Crystal; Space group; System; Theory; Remark; Result; observed
InSe; -; ultrathin sheet, under an in-plane biaxial strain of +0.75%; PBEsol; -; E_vac − E_CBM 4.45 eV; -
Al2YLaO6; #155; (0001) biaxial strain, ε = +1.2%; PET-OMat-S (machine-learned potential); -; cell volume per atom 11.0 A^3/atom; -
Sr2ZrTiO6; Fm-3m; -2% biaxial strain in the (111) plane; r²SCAN; -; "unit-cell parameter a 7.996 Å; ρ_calc 5.336 g/cc; nearest-neighbor distance averaged over all atoms 2.122 Å; minimum first-shell distance around O 1.940 Å; longest O–X distance (X = first-shell neighbor) 2.058 Å; perpendicular strain ε⊥ along the (111) normal 1.644 %"; -
Cd5Ag5Sr2; #187; -; SevenNet-l3i5 (machine-learned potential); -; c44 13.22 GPa; -
SnZrMg2O6; #123; -; LDA; -; "G_VRH 74.29 GPa; Young's modulus (Voigt–Reuss–Hill average) 195.6 GPa; c11 274.8 GPa; c12 177.6 GPa; c13 85.80 GPa"; -
Co5GdAs2P; #63; -; PBE+U; -; ΔEf -0.53 eV per atom; -
AlYO3; #74; -; r²SCAN; -; longest Al–X distance (X = first-shell neighbor) 1.909 Å; -
BeCd4Mg2Se7; #160; -; PBEsol; -; hole conductivity effective mass (directional harmonic mean) 0.343 m_0; -
ZnSiN2; #156; at 6 GPa; GW (G0W0@PBEsol); -; computed band-gap energy 1.99 eV; -
Fe2TiHfH2; #38; -; r²SCAN; doubtful; computed band-gap energy 0.00 eV; -
WZnO4; #13; (001) biaxial strain, ε = -0.5%; mBJ; -; computed band-gap energy 3.74 eV; -
ordered Si0.125Ge0.875; #25; (001) biaxial strain, ε = +0.5%; GFN1-xTB (tight binding); -; "E_strained − E_unstrained 0.387 meV per atom; average in-plane stress (tensile positive) 0.576 GPa"; -
ScHf3N4; #221; with the lattice vectors of Hf3TiN4; AM05; -; DOS near EF (about ±0.2 eV) 0.248 states/eV per atom; -
B2 NbRu; Pm-3m; -; optB88-vdW; -; cell volume per atom 16.0 A^3/atom; volume = 16.14 Å³/atom (diffraction)
Mg6Se5Te; #156; -; r²SCAN; -; CBM effective mass 0.22 m_0; -
Nb2P5; #62; -; PBE; -; "unit-cell parameter a 16.82 Å; lattice constant b 3.357 Å; cell length c 7.934 Å; ρ_calc 5.051 g/cc; nearest-neighbor distance averaged over all atoms 2.410 Å; minimum first-shell distance around Nb 2.503 Å"; a = 16.727, b = 3.345, c = 7.909 Å (orthorhombic high-pressure phase, quenched, single crystal, 150 K, Pnma setting, single-crystal X-ray diffraction, on the paper's own axes)
ordered Ge0.25Si0.75O2; #12; (100) biaxial strain, ε = +0.5%; PBEsol; -; "longest Ge–X distance (X = first-shell neighbor) 1.899 Å; perpendicular strain ε⊥ along the (100) normal -0.478 %"; -
TiWCN; P3m1; -3% uniaxial strain along [0001], other dimensions held; PBEsol; -; computed band-gap energy 0.00 eV; -
Ge2Au2Te5; #164; -2.4% uniaxial strain parallel to [1-100]; rev-vdW-DF2; -; avg. transverse strain εT 0.867 %; -
GeSi5C6; #156; (0001) biaxial strain, ε = -1.5%; SevenNet-l3i5 (machine-learned potential); -; wavenumber of the lowest-lying optical phonon at the Brillouin zone centre (negative if imaginary) 103.2 cm-1; -
Co3In2; R-3m; -; PET-OMat-S (machine-learned potential); -; wavenumber of the lowest-lying optical phonon at the Brillouin zone centre (negative if imaginary) 70.62 cm-1; -
H12CrAs4Cl2I; #12; -; PBEsol; doubtful; hole conductivity effective mass (directional harmonic mean) 4.121 m_0; -
SnNi2Li; #225; (110) biaxial strain, ε = -2%; r²SCAN; -; cell volume per atom 12.8 A^3/atom; unstrained SnNi2Li (Fm-3m): volume = 13.25 Å³/atom (diffraction)
MoCuP2S6; #5; -; rev-vdW-DF2; doubtful: the gap is so narrow that the bands may be inverted; CBM effective mass 0.95 m_0; -